DFT results

- ThTe₂ (P-62m, hexagonal), (10-10)-oriented surface: r2SCAN+rVV10 IP 5.86 eV
- Sn₉Cu₆Rh₁₄ (C2/m, monoclinic): r2SCAN calculated band gap 0.00 eV
- ZnAl2O4 spinel (Fd-3m): r2SCAN atomic volume 9.4 Å^3/atom [experiment: volume = 9.44 Å³/atom (diffraction)]
- Cd₄Te₃Se (Pmm2, orthorhombic): r2SCAN+rVV10 E_form -0.56 eV/atom
- BiBaO₂I (Cmcm, orthorhombic): r2SCAN self-trapping energy for holes 0.27 eV, energy of the self-trapped hole level above the valence band maximum 0.79 eV
- K₄Ti₂PO₄F₉ (P2₁/c, monoclinic): r2SCAN magnetization M 0.00 μ_B/atom
- CdRb₂Cl₄ (I4/mmm, tetragonal): DD-r2SCANH with spin-orbit coupling calculated band gap 6.68 eV
- Al₃FeZr₄ (P1, triclinic): r2SCAN magnetization M 0.00 μ_B/atom
- Ga₅Yb (I4/mmm, tetragonal): r2SCAN+rVV10 ρ 7.59 g cm⁻³, energy above the convex hull of competing phases 2 meV atom⁻¹, atomization energy per atom 3.27 eV/atom, DOS(E_F) 0.28 per eV per atom
- H–Si(O)–O–Si–CN dimers at +0.5% strain: r2SCAN ΔSCF with a full core hole N 1s binding energy shift -0.95 eV, left-atom Si 2p core level shift 1.49 eV
- GaSb strained by +1.3%: golden rule with model ε(q) on k·p from HSE with spin-orbit coupling, exact exchange interpolated by composition log10 of the direct electron Auger coefficient C_n -29.13 cm⁶/s
- Sr2NdNi4 (R-3m): r2SCAN (remark: 4f moments left out; the magnetic order is undecided) magnetization M 0.00 μ_B/atom
- Be₂SiO₄ (P2₁/c, monoclinic): DD-r2SCANH calculated band gap 10.38 eV [experiment: Be2SiO4 (R-3): band gap = 8.5 eV (single crystal, 300 K, estimate from VUV reflection and luminescence excitation spectra)]
- Y4Ti3WSi4 (P-42m), interstitial He: r2SCAN He binding energy (one added atom) -1.20 eV, excess volume of the cell with one added He atom over the pristine cell 4.2 Å³, difference in total cell magnetic moment (with minus without one interstitial He atom) -0.12 Bohr magnetons
- InYBaTe₄ (Pnma, orthorhombic): HSE06 calculated band gap 1.16 eV
- Si:Ga ([Ga] = 10^20 cm⁻³) grown at 950 °C: HSE (25% exact exchange in Si, 33% in Ge) defect energies with mass action log10 hole carrier concentration (cm-3) 20.00, base-10 logarithm of the compensating charge per cubic centimeter 14.56, decimal logarithm of the solubility in atoms per cubic centimetre 19.61, chemical-potential supersaturation 0.196 eV